Simulation summary

Calculations on lanthanum-site scandium in F₅LaMn [C2/c] (on 1 of 4 sublattice sites) with HSE06 (remark: not the ground state) yield a calculated largest energy gap near the Fermi level of 4.975 eV, a calculated ε(lowest unoccupied) − ε(highest occupied) of 4.975 eV, a total magnetization of the cell of 20 μ_B and a max. atomic spin moment ms of 4.439 μ_B.
With r2SCAN, we obtain for YPt3P [I4mm] a DOS within ~0.2 eV of EF of 0.359 states/eV per atom.
Calculations on C₂O₆Ti [P2₁/c] with r2SCAN (remark: doubtful: it relaxed to a cell whose proportions differ from the given one's by over 8%) yield an E_f of -2.00 eV per atom.
With optB88-vdW, we obtain for a neutral molybdenum vacancy in Mo₂NbSi₈W [I4/mmm] (calculated in a cell of 24 atoms) a DOS within ~0.4 eV of EF of 0.296 states/eV per atom.
With LDA, we obtain for an ultrathin sheet of ClCuSe₂ [P2₁/c] (1L) a calculated min. direct gap of 1.035 eV. Measurements on bulk ClCuSe2 (P21/c) find a band gap of 1.45 eV.
With r2SCAN, we obtain for the (100) surface plane of CsLi₂Sb [Pmmn] (4.8 Å thick film) a surface formation energy of 0.36 J/m².
With HSE06, we obtain for CaNaP [F4̄3m] a calculated band gap Eg of 2.58 eV.
With r2SCAN, we obtain for a neutral Li interstitial in Cd4HgZnS6 [P3m1] (36-atom cell, from the pure elements) a formation enthalpy of -0.46 eV.
With N12-SX, we obtain for platinum-site sodium in pyrite-type N₂Pt (on 1 of 8 sublattice sites) (remark: doubtful: the moment doesn't fit the electron count, so bands are partly filled on this k-mesh) a calculated largest energy gap near the Fermi level of 0.558 eV, a calculated ε(lowest unoccupied) − ε(highest occupied) of 0.000 eV, a total magnetization of the cell of 1.5 μ_B and a max. atomic spin moment ms of 0.117 μ_B.
With r²SCAN+D3(BJ)-ATM, we obtain for the (11-20) surface of Ta4GaAlC2 [P-6m2] (7.7 Å film) a work function φ of 3.85 eV.
Calculations on boron-site aluminum in hexagonal B₂Nb (12.5% Al substitution) with r2SCAN yield a DOS within ~0.4 eV of EF of 0.331 states/eV per atom.
With r2SCAN, we obtain for As₂C₂NbTi₅ [Amm2] a volume per atom of 13.9 Å³ per atom.
With MACE-MPA-0 (machine-learned potential), we obtain for AuGeRhSe₄ [Imma] an arithmetic mean of the Voigt and Reuss shear moduli of 19.07 GPa, an aggregate Young's modulus Y (VRH) of 52.58 GPa, a maximum zone-centre phonon frequency ω_max of the modelled cell of 209.8 cm^-1, a ν_VRH of 0.378, an aggregate compressional wave velocity VP of 3.645 km s⁻¹ and a transverse elastic wave velocity in the polycrystal of 1.612 km s⁻¹.
Calculations on a neutral ruthenium vacancy in OsRuSe₄ [P2/m] (relative to the pure elements, supercell of 24 atoms) with optPBE-vdW yield a formation enthalpy of 1.67 eV.
Calculations on Au2Cu4MgZn [C222] with r2SCAN yield a transverse elastic wave velocity in the polycrystal of 1.819 km s⁻¹ and a Debye temperature derived from elastic moduli of 253.8 K.
Calculations on C₂P₂TiV₃ [P3m1] with r2SCAN (remark: doubtful: the average over energy may be far from the value at the Fermi level itself, and can even change the other way) yield a DOS within ~0.4 eV of EF of 0.376 states/eV per atom.